Within LAK, LiBeP (P6₃mc, #186) is found to have a formation energy from the elements of -0.57 eV per atom.
RbW₂O₆ (Fd3̄m, #227) was studied in r2SCAN, where its mean atomic volume equals 15.2 Å³ per atom.
YFe₄Rh₂ (P4₂/mnm, #136) was studied in r2SCAN, where its max. atomic moment equals 3.04 μ_B, its net magnetization equals 1.34 T, its modulus of the electron spin polarization P(E_F) equals 41 % and its E(lowest non-FM order) − E(FM) equals 11.2 meV per magnetic atom.
Within r2SCAN, CrNi3B4 (Pmc21) is found to have a max. atomic moment of 0.94 μ_B, a net magnetization of 0.18 T, a modulus of the electron spin polarization P(E_F) of 33 % and an E(lowest non-FM order) − E(FM) of 4.9 meV per magnetic atom.
Cs2C7N10 (P1) was studied in HSE06, where its calculated E_g (direct) equals 3.37 eV.
Within r2SCAN+rVV10, Y₃O₃ICl₂ (C2/m, #12) is found to have a formation energy from the elements of -3.33 eV per atom.
CaHfSiO₅ (C2/c, #15) was studied in PBE, where its density ρ equals 5.19 g/cm3, its decomposition energy (negative if stable) equals 6 meV atom⁻¹ and its cohesive energy E_c equals 6.74 eV per atom.
Pb2(C2O4)Cl2 (C2/m) was studied in r2SCAN+rVV10, where its density ρ equals 5.93 g/cm3, its decomposition energy (negative if stable) equals 43 meV atom⁻¹ and its cohesive energy E_c equals 4.94 eV per atom.
Within HSEsol, MgZnS2 (R-3m) is found to have a calculated bandgap energy of 2.20 eV.
Cs₄NiO₅ (P1̄, #2) was studied in r2SCAN+U, where its calculated E_g (direct) equals 0.57 eV.
Cu₃Ga₄AlO₁₂ (Cm, #8) was studied in r2SCAN, where its mean atomic volume equals 10.2 Å³ per atom.
Within r2SCAN, ThPaO₂Cl₅ (Cmcm, #63) (nonmagnetic calculation) is found to have a formation energy from the elements of -2.90 eV per atom.
Sr₂CoMnO₅ (P4/mmm, #123) was studied in r2SCAN, where its density ρ equals 5.45 g/cm3, its decomposition energy (negative if stable) equals 88 meV atom⁻¹, its cohesive energy E_c equals 5.20 eV per atom and its density of states at the Fermi level equals 0.05 per eV per atom.
Na₂CrCl₄ (P2₁/c, #14) was studied in r2SCAN+rVV10, where its max. atomic moment equals 3.42 μ_B, its net magnetization equals 0.00 T and its E(lowest non-FM order) − E(FM) equals -5 meV per magnetic atom.
When CuInS2 (I-42d) is measured, the formation enthalpy is -222 kJ/mol (give or take 0.034, from 902 to 1,110 K, by Knudsen-cell mass spectrometry). Within r2SCAN+rVV10, CuInS₂ (Pna2₁, #33) is found to have a formation energy from the elements of -0.63 eV per atom.
EuIr₂ (Fd3̄m, #227) was studied in r2SCAN, where its formation energy from the elements equals -0.58 eV per atom.
VMoO₅ (P4/n, #85) (bands: r2scan) was studied in constrained RPA (on r2SCAN's bands without spin), where its Hubbard parameter U of the frontier d bands in the constrained random-phase approximation equals 2.5 eV, its U/W (cRPA, frontier d bands) equals 2.01 and its energy needed to transfer an electron from one ion to another, normalized by its orbitals' broadening from hopping equals 2.12.
Co₂Sc₃F₁₅ (Pm, #6) was studied in r2SCAN+U, where its formation energy from the elements equals -3.39 eV per atom.
Ni3PtH (Pm-3m) was studied in r2SCAN, where its bulk modulus K equals 221 GPa.
Within r2SCAN+U+rVV10, VBr₂ (P3̄m1, #164) is found to have a net spin moment of 0.00 Bohr magnetons per atom.
antifluorite Rb₂Se was studied in AFQMC on cohesion (against r2SCAN+rVV10), where its auxiliary-field quantum Monte Carlo correction to the cohesive energy equals -0.05 eV per atom.
Within r2SCANh, MoP2O8 (C2) is found to have a calculated bandgap energy of 4.45 eV.
Within PBE0, RbBiF6 (R-3) is found to have a calculated E_g (direct) of 6.36 eV, a density ρ of 4.61 g/cm3 and a decomposition energy (negative if stable) of -92 meV atom⁻¹.
Within r2SCAN+U, KFeBr4 (I-4) is found to have a mean atomic volume of 35.5 Å³ per atom.